Calculated properties

compound, symmetry, system, experimental value, method, result
tetragonal Co3Ni2Be5, "P4/mmm, No. 123", -, -, r2SCAN, elastic shear modulus 128.9 GPa; modulus of elasticity in tension 320 GPa
tetragonal dicesium telluride, "P42/mnm, No. 136", -, Cs2Te (Pnma): formation enthalpy = -361.42 kJ/mol (solution calorimetry), r²SCAN+rVV10, formation energy from the elements -1.09 eV per atom
Rh2VGe, I4/mmm, -, -, r2SCAN, bulk modulus 221 GPa
cubic NaClO4, F-43m, -, volume = 15.88 Å³/atom (diffraction), r2SCAN, mean atomic volume 16.2 A^3/atom
tetragonal Cs2Na4Te3, "I4/mmm, No. 139", -, -, HSE06, calculated smallest valence-to-conduction band separation at the same k-point 2.85 eV
Rb3V2Br7, Cmmm, -, -, r²SCAN+U, D_calc 3.82 g/cm³; ΔE vs. competing phases 37 meV atom⁻¹
cubic Cs2PbF6, "Fm-3m, No. 225", -, -, HSE06, calculated smallest valence-to-conduction band separation at the same k-point 5.81 eV
Ge3VO8, Cmmm, -, -, r2SCAN, calculated smallest valence-to-conduction band separation at the same k-point 1.22 eV
trigonal Li2TeCl6, "P-31m, No. 162", -, -, r2SCAN, mean atomic volume 22.6 A^3/atom
monoclinic ordered USe0.75S1.25, "Pm, No. 6", -, -, r2SCAN, highest magnetic moment on any atom 1.92 μ_B; saturation magnetic polarisation J_s 0.18 T; energy change from FM to the most stable non-FM ordering -6 meV per magnetic atom
tetragonal CaAuAl3, "I4mm, No. 107", -, -, r2SCAN, formation energy from the elements -0.54 eV per atom
orthorhombic Sr2InBSe5, "Pmc21, No. 26", -, -, r2SCAN, mean atomic volume 27.9 A^3/atom
SrCu2O3, Cmmm, -, -, r²SCAN+rVV10, highest magnetic moment on any atom 0.51 μ_B; saturation magnetic polarisation J_s 0.00 T; energy change from FM to the most stable non-FM ordering -105 meV per magnetic atom
monoclinic EuS2O3, "C2/m, No. 12", -, -, r²SCAN+rVV10, formation energy from the elements -1.90 eV per atom
δ-Ni5Ga3, -, -, -, r2SCAN, D_calc 9.08 g/cm³; ΔE vs. competing phases -4 meV atom⁻¹; E_coh 4.33 eV per atom; density of states at the Fermi level 0.48 per eV per atom
tetragonal NiPdH, "P4/mmm, No. 123", "j: 0.1, double counting: fixed, kelvin: 600", -, "PBEsol+DMFT at 600 K with J = 0.1 eV and a fixed double counting, paramagnetic", DMFT gap in the paramagnetic phase 0.0 eV; DMFT quasiparticle mass enhancement m*/m_b 3.6; electronic specific heat coefficient γ per formula unit from dynamical mean-field theory 20.7 mJ/(mol K²); largest long-lived local moment of the paramagnet along a single axis from dynamical mean-field theory 0.5 μ_B; max. local √⟨m_z²⟩ (DMFT) 1.00 μ_B
triclinic Li2TiGeO5, "P-1, No. 2", -, -, "an optimally tuned hybrid (PBE-based, with a spin-orbit correction)", calculated difference between the minimum direct gap and the fundamental gap with the optimally tuned hybrid functional 0.06 eV
tetragonal CuBe2GaTe4, "I-42m, No. 121", -, -, r²SCAN+rVV10, mean atomic volume 24.6 A^3/atom
marcasite iron ditelluride, -, -, volume = 21.44 Å³/atom (diffraction), r2SCAN, mean atomic volume 21.2 A^3/atom
hexagonal CeBeSi, "P63/mmc, No. 194", -, -, PBE, net magnetic moment μ 0.00 μB per atom
ZrSCl, I-4m2, -, -, r2SCAN, D_calc 3.65 g/cm³; ΔE vs. competing phases 79 meV atom⁻¹; E_coh 5.18 eV per atom
triclinic BaPtSc2S6, "P-1, No. 2", -, -, r²SCAN+rVV10, D_calc 4.02 g/cm³; ΔE vs. competing phases 77 meV atom⁻¹; E_coh 5.22 eV per atom
tetragonal YbClF, "P4/nmm, No. 129", -, -, HSE06, calculated smallest valence-to-conduction band separation at the same k-point 3.24 eV
K2SrWO5, Imm2, -, -, PBEsol, net magnetic moment μ 0.00 μB per atom